First-principles data

Sr4RhTaO8 in C2/m by HSE03 → calculated band gap 1.92 eV
WTi2 in I4/mmm, +1.5% biaxial strain in the (001) plane by EAM (force field) → volume 17.1 Å³ per atom
HfVSi2 in Cmmm by PET-OMat-S (machine-learned potential) → volume 15.4 Å³ per atom
PtCdSeTe in P4/mmm, on the lattice of PtGeSeTe by r2SCAN → density of states within about 0.2 eV of the Fermi level 0.313 states/eV per atom
RhPtAl2 in P4/mmm by PBEsol → volume 13.8 Å³ per atom
Ge3Si in P3m1, +0.75% biaxial strain in the (0001) plane by rSCAN → volume 22.4 Å³ per atom
Hg2Zn2S3Se in Pm by Stillinger-Weber (force field) → shear modulus (Hill average) 24.31 GPa, Young's modulus (Hill average) 65.56 GPa
gallium monoselenide in C2/m by rev-vdW-DF2 → volume 24.9 Å³ per atom [experiment: GaSe (P63/mmc): volume 24.13 Å³/atom (diffraction)]
PSbO4 in Cmmm by PBEsol → calculated band gap 0.00 eV
BaMgF2Br2 in Cm by PET-MAD-S 1.6 (machine-learned potential) → bulk modulus 38 GPa
BaSrZr2O6 in Cmmm by PBEsol → energy of formation -3.38 eV per atom
L12 FeNi3, +1.5% uniaxial strain along [001] by r2SCAN → density of states at the Fermi level 0.622 states/eV per atom, mean Fermi velocity 3.858 10⁵ m/s, spin polarisation near the Fermi level -58.49 %, largest spin moment on one atom 3.188 μB, energy relative to the unstrained cell 1.232 meV/atom, uniaxial stress, positive in tension 2.651 GPa [experiment: unstrained Fe0.25Ni0.75 (Pm-3m): ordered moment 3.1 μB (single crystal, for Fe, 300 K, atomically ordered, neutron scattering)]
titanium(III) nitride by r2SCAN → elastic constant C44 178.7 GPa, Poisson's ratio (Hill average) 0.224, longitudinal speed of sound in a polycrystal 10.22 km/s, transverse speed of sound in a polycrystal 6.097 km/s, elastic Debye temperature 947.7 K [experiment: C44 163 GPa (cubic), Poisson's ratio 0.25, longitudinal speed of sound 9.4 km/s (Brillouin scattering), transverse speed of sound 5.72 km/s (Brillouin scattering), Debye temperature 650 K]
lanthanum zinc titanate in R-3, -3% biaxial strain in the (0001) plane by LDA (remark: doubtful) → mean electron mass 1.68 electron masses
nickel disilicide in Fm-3m by r2SCAN → energy of formation -0.35 eV per atom [experiment: formation enthalpy -20.7 kcal/mol (CaF2 type)]
MgCr4O8 in F-43m, spins ferromagnetic by PBE → lattice constant a 8.338 Å, density 4.128 g/cm³, mean distance to the nearest neighbour 1.949 Å